Simulation summary

Sc₃Ru₃Ge₂Si [P6̄2m, hexagonal], neutral point defect Sc_Ru, 27-atom cell, from the pure elements
functional: OFR2
remark: doubtful: it includes the strain energy of another functional's geometry
defect formation energy: 1.2 eV

Ti₅C₂N₃ [Immm, orthorhombic]
functional: PET-MAD-S 1.6 (machine-learned potential)
average volume per atom: 10 A^3/atom

Cd₂SSe [P3m1, trigonal], (112̄0) facet, 4.2 Å film
functional: PBEsol
E_surf: 0.3 J m-2

Ba₂V₂O₅ [P4/mmm, tetragonal], neutral point defect v_V, 36-atom cell, from the pure elements
functional: r2SCAN
remark: doubtful: the cells may be in different spin or electronic states, so their differences needn't come from the stated change
defect formation energy: -0.3 eV

LiYS2 [I41/amd], (101) surface, 9.7 Å film
functional: HISS
calculated direct band gap: 4.004 eV

ZnIn2SnO6 [R3], neutral Sn interstitial, 40-atom cell
functional: HSE06
calculated max. energy gap near EF: 1.334 eV
calculated energy of the lowest unoccupied state relative to the highest occupied state: 1.085 eV

Sr2Pd4GeAs3 [C222], Ba substituting for Sr, 1 in 6
functional: r2SCAN+rVV10
ΔE_sub: 0.0 eV

Ga₄AsSb₃ [P4̄m2, tetragonal], neutral point defect Cuᵢ, 32-atom cell, from the pure elements
functional: r2SCAN+SOC
remark: doubtful: it includes the strain energy of another functional's geometry
defect formation energy: 1.8 eV

CaZrSi2O7 [C2], Bi substituting for Si, 1 in 6
functional: HSE06
ΔE_sub: 8.2 eV

Sr2GeO4 [P21/m]
functional: DD-RSH-CAM
calculated max. energy gap near EF: 7.210 eV
calculated energy of the lowest unoccupied state relative to the highest occupied state: 7.210 eV

CmCl3 [P63/m], (0001) surface, 8.2 Å film
functional: optPBE-vdW
remark: doubtful: it includes the strain energy of another functional's geometry
E_surf: 0.4 J m-2

WPt₆In [P4/mmm, tetragonal], neutral point defect V_Pt (next to 4 In and 8 Pt), 32-atom cell
functional: AM05
near-Fermi-level density of states (DOS, window half-width ≈ 0.4 eV): 0.652 states/eV per atom

Ta₃Nb₅C₆Si₂ [P3m1, trigonal]
functional: r2SCAN
remark: doubtful
near-Fermi-level density of states (DOS, window half-width ≈ 0.4 eV): 0.373 states/eV per atom

dibarium nitride [R3̄m, rhombohedral], (112̄0) facet, 5.9 Å film
functional: PBEsol
calculated Eg: 0.0 eV
observed: bulk Ba2N (R-3m): band gap = 0 eV (metallic, no gap)

CoTeMoO₆, neutral point defect V_Co in a sheet, 36-atom cell
functional: HSE06
remark: not the ground state; doubtful
calculated max. energy gap near EF: 1.444 eV

TiNbMo₆ [P4/mmm, tetragonal], neutral point defect Ti_Nb, 32-atom cell
functional: r2SCAN
average nearest-neighbor outward relaxation at the defect site: -0.002 Å
maximum atomic displacement in the host lattice: 0.021 Å

Cd4S3Te [Cm]
functional: PET-OMAD-S+D3(BJ) (machine-learned potential)
E_f: -0.5 eV per atom

TaAlSi [P3₂12, trigonal], (0001) facet, 6.7 Å film
functional: r2SCAN
workfunction: 4.0 eV

ScSbTe [Pnma, orthorhombic]
functional: optB88-vdW
remark: doubtful: it includes the strain energy of another functional's geometry
E_f: -0.9 eV per atom

Y2RuCo [P4/mmm], Ni substituting for Co, 1 in 8
functional: r2SCAN
remark: doubtful: the cells may be in different spin or electronic states, so their differences needn't come from the stated change
ΔE_sub: -2.3 eV

Hf₆AlN [R3̄, rhombohedral]
functional: PBEsol
average volume per atom: 19 A^3/atom

Li₂OsCl₆ [R3̄, rhombohedral], point defect Ni_Li, 1 in 8
functional: rVV10
near-Fermi-level density of states (DOS, window half-width ≈ 0.4 eV): 0.451 states/eV per atom
spin polarisation of the electronic states near the Fermi level: -79.10 %
net magnetic moment of the simulation cell (spin only): 9 μB
maximum local spin moment: 1.446 μB

TaAlB [Cmcm, orthorhombic]
functional: HISS
near-Fermi-level density of states (DOS, window half-width ≈ 0.2 eV): 0.243 states/eV per atom

cadmium germanium nitride [Pna2₁, orthorhombic], (010) facet, 6.9 Å film
functional: HSEsol+SOC
calculated direct band gap: 2.393 eV